First-principles data

compound  space group  system  method  volume [Å³/atom]  experimental value
GaAl4P4As  R3m  -  WC  21.2  -
rock-salt TiN  Fm-3m  +1.5% uniaxial strain along [001]  PBEsol  9.4  unstrained TiN (Fm-3m): volume 9.49 Å³/atom (diffraction)
lead titanium niobium oxide Pb2TiNbO6  P4/mmm  -  MACE-MPA-0 (machine-learned potential)  13.3  -
SnGe2N4  P2_1/m  -0.5% biaxial strain in the (100) plane  PBEsol  13.6  -
cobalt ruthenium silicide CoRu2Si6  P-3m1  -  PBEsol  14.0  -
silver scandium telluride AgScTe2  P-4m2  at 1 GPa  PBE  33.7  -
bcc titanium  -  -  PBE  17.2  volume 17.68 Å³/atom (298 K, diffraction)
palladium nickel silicide PdNi7Si8  Pm  -0.5% biaxial strain in the (010) plane  PBE  12.6  -
Cs2Pb2ClBr5  Fmm2  -0.8% biaxial strain in the (010) plane  PBEsol  37.7  -
hafnium titanium vanadium nitride Hf2TiVN4  P4mm  -3.6% uniaxial strain along [100]  r2SCAN  10.3  -
niobium tungsten selenide Nb3WSe8  Cmmm  at 6 GPa  r2SCAN  21.8  -
tantalum vanadium niobium oxide TaVNb2O10  Cm  at 5 GPa  PET-MAD-S 1.6 (machine-learned potential)  12.6  -
platinum lithium silicide PtLiSi  F-43m  +2% biaxial strain in the (001) plane  MACE-MPA-0 (machine-learned potential)  15.8  -
tin tungsten oxide SnWO5  I4mm  at 8 GPa  PBE  17.8  -
InAuO  P4/mmm  -  PBE  18.3  -
Pt4SiGe  P-6m2  -  MACE-MPA-0 (machine-learned potential)  15.3  -
La2YTi3O9  P4/mmm  -  r2SCAN  11.9  -
barium lead tin oxide BaPbSn2O6  P4/mmm  -  PBEsol  13.8  -
SrZn2Ge2  I4/mmm  -2% uniaxial strain along [100]  SevenNet-l3i5 (machine-learned potential)  20.9  -
Zn2SnSiO6  R3  +1.2% biaxial strain in the (0001) plane  r2SCAN  10.3  -
BiScO3  R3c  -  SevenNet-0 (machine-learned potential)  14.1  BiScO3 (C2): volume 13.73 Å³/atom (diffraction)
lead titanium chromium oxide Pb2TiCrO6  P4/mmm  -  SevenNet-0 (machine-learned potential)  12.3  -
CuRhAl  Pmmm  -  PBE  16.4  -
nickel monosilicide  Pmmn  +0.5% uniaxial strain along [010]  PBEsol  11.3  unstrained NiSi (Pnma): volume 12.09 Å³/atom (diffraction)
indium gallium aluminum phosphide InGaAlP3  P3m1  -  PET-MAD-S 1.6 (machine-learned potential)  22.1  -
intermetallic Mg2Cu  P6_222  -1% uniaxial strain along [1-100]  r2SCAN  17.6  unstrained Mg2Cu (Fddd): volume 18.22 Å³/atom (diffraction)
platinum silicide Pt7Si4  Imm2  at 4 GPa  PBEsol  14.3  -
In5N2Sb3  I-4m2  -  PET-OMat-S (machine-learned potential)  26.9  -
scandium aluminum nitride ScAl3N4  Cm  +2% biaxial strain in the (100) plane  PBE  11.8  -
NbMoS4  P-6m2  +0.5% uniaxial strain along [11-20]  PBE+D3(BJ)  18.0  -
natroxalate (NaCO2)  -  +1% uniaxial strain along [010]  WC  11.9  unstrained NaCO2 (P21/c): volume 11.92 Å³/atom (295 K, diffraction)
Ta3Nb3CN5  Cm  -1.6% biaxial strain in the (001) plane  PBEsol  10.3  -